Calculated properties

DFT (r2SCAN) predicts that CuLaO₆SbSr (Pc) has a me*[010] of 5.2 m₀ and an electron effective mass along a of 8.3 m₀.
DFT (r2SCAN) predicts that FeNi₁₄Sb (P4/mmm) has a cell volume per atom of 11.1 Å³ per atom.
hybrid DFT (HSE06) gives CdSe₄SnTl₂ (I-42m) a calculated lowest direct bandgap of 1.11 eV, a calculated band gap including spin-orbit coupling of 0.89 eV and a calculated minimum direct band gap with spin-orbit coupling of 0.89 eV. Experiment gives CdSe4SnTl2 (I-42m) a band gap of 1.32 eV (300 K, optical absorption).
DFT (r2SCAN) gives GaMn₂Ti (P4/mmm) a ratio of absorption cross-section to particle volume for a small sphere suspended in water at wavelengths of 400 to 700 nm of 15 μm²/μm³ and a ratio of absorption cross-section to particle volume for a small sphere suspended in water at wavelengths of 700 to 1350 nm of 4.5 μm²/μm³.
r2SCAN+U+rVV10 predicts that Cl₆MnRbSe (P1) has a calculated lowest direct bandgap of 0.37 eV.
DFT (r2SCAN) predicts that Ag₃Ge₄InSr₂ (P-4m2) has a ΔEf of -0.33 eV atom⁻¹.
DFT (r2SCAN) predicts that Ga₂Pd₉Zr (P4/mmm) has a DOS at the Fermi level of 0.54 per eV per atom.
DFT (r2SCAN) gives B₂Fe₃Nb (Cmmm) a ratio of absorption cross-section to particle volume for a small sphere suspended in water at wavelengths of 400 to 700 nm of 14 μm²/μm³ and a ratio of absorption cross-section to particle volume for a small sphere suspended in water at wavelengths of 700 to 1350 nm of 4.5 μm²/μm³.
DFT (r2SCAN) predicts that Cr₂FeIr₃ (Cmmm) has a main component Vzz of the EFG tensor at Cr of -1.18 ×10²¹ V/m², an electric field gradient asymmetry η at the chromium nucleus of 0.20, a size of the Cr NMR quadrupolar coupling CQ of 4.29 MHz, a Cr NQR frequency ν_NQR (highest line) of 2.16 MHz, a main component Vzz of the EFG tensor at Fe of -1.09 ×10²¹ V/m² and an electric field gradient asymmetry η at the iron nucleus of 0.82.
DFT (r2SCAN) predicts that SrNb5O8 (P4/m) has a ratio of absorption cross-section to particle volume for a small sphere suspended in water at wavelengths of 400 to 700 nm of 17 μm²/μm³ and a ratio of absorption cross-section to particle volume for a small sphere suspended in water at wavelengths of 700 to 1350 nm of 4.7 μm²/μm³.
DFT (r2SCAN) gives Co₂Zn₃Zr₃ (P-62m) a size of the Co NMR quadrupolar coupling CQ of 74.4 MHz, a Co NQR frequency ν_NQR (highest line) of 15.9 MHz, a main component Vzz of the EFG tensor at Zn of -4.32 ×10²¹ V/m², an electric field gradient asymmetry η at the zinc nucleus of 0.81, a size of the Zn NMR quadrupolar coupling CQ of 12.7 MHz and a Zn NQR frequency ν_NQR (highest line) of 3.47 MHz.
r2SCAN+rVV10 gives CsYPtTe3 (P21/m) a barycentre of the filled part of the Te 5s band referenced to the Fermi energy of -11.74 eV, an occupation n_5p per Te atom of 4.5 and a barycentre of the filled part of the Te 5p band referenced to the Fermi energy of -3.16 eV.
DFT (r2SCAN) predicts that La6Si2C (P21/c) has a cell volume per atom of 30.2 Å³ per atom.
r2SCAN+U predicts that Br₈CePb₂Rb (P2/m) has a saturation magnetic polarisation Js of 0.025 T.
r2SCAN+rVV10 predicts that Ba₂InMnS₅ (Cmc2₁) has a splitting between the top valence band and the next same-spin band of 0.00 eV.
DFT (r2SCAN) predicts that Ir₂Ni (P-3m1) has a free-carrier plasma energy without interband screening of 6.97 eV, a smallest principal value of unscreened ħω_p of 5.85 eV, a plasmonic FOM (−Re ε/Im ε) at 633 nm of 0.90, a solar energy absorption of an opaque layer of 21 %, a daylight transmission at 10 nm thickness of 14 % and a hyperbolic window width of 0.00 eV.